4H-PbI2: calculated and measured properties

Lattice constant a
- expt.: 4.56 Å (4H)
- expt.: 4.557 Å (Cd(OH)Cl type (C27))
- calculated, r2SCAN+D3(BJ): 4.581 Å
- calculated, rVV10: 4.606 Å
- calculated, PBE+D3(BJ): 4.555 Å
- calculated, rev-vdW-DF2: 4.567 Å

Volume
- expt.: 41.84 Å³/atom (diffraction)
- calculated, PET-OMAD-S+D3(BJ) (machine-learned potential): 37.78 Å³/atom
- calculated, rev-vdW-DF2: 42.48 Å³/atom
- calculated, rVV10: 42.81 Å³/atom
- calculated, r2SCAN+D3(BJ): 43.02 Å³/atom
- calculated, HSE06+D3: 40.33 Å³/atom
- calculated, optB86b-vdW: 42.27 Å³/atom
- calculated, PBE+D3(BJ): 41.9 Å³/atom
- calculated, r2SCAN+rVV10: 42.43 Å³/atom
- calculated, PET-MAD-S 1.6+D3(BJ) (machine-learned potential): 42.65 Å³/atom
- calculated, DFT (LDA): 39.13 Å³/atom

Lattice constant c
- expt.: 13.96 Å (4H)
- expt.: 13.958 Å (Cd(OH)Cl type (C27))
- calculated, rVV10: 13.98 Å
- calculated, r2SCAN+D3(BJ): 14.2 Å
- calculated, rev-vdW-DF2: 14.11 Å
- calculated, PBE+D3(BJ): 14.01 Å